Calculated properties

When unstrained BiTe (Fm-3m) is measured, the volume is 33.85 Å³/atom (diffraction). WC predicts that BiTe (space group Fm-3m, No. 225) (-1.5% (001) biaxial strain) has a mean atomic volume of 32 Å³/atom.
DFT (LDA) predicts that O1-NiO2 (-1.6% [1-100] uniaxial strain) (remark: doubtful: it relaxed to a cell whose proportions differ from the given one's by over 8%) has a mean atomic volume of 9 Å³/atom.
DFT (PBEsol) predicts that Zn4Cd6SeSTe8 (space group P1, No. 1) (+1% (001) biaxial strain) has a mean atomic volume of 30 Å³/atom.
hybrid DFT (HSE06) gives Co4InSn2Sb (space group I4/mmm) a mean atomic volume of 17 Å³/atom.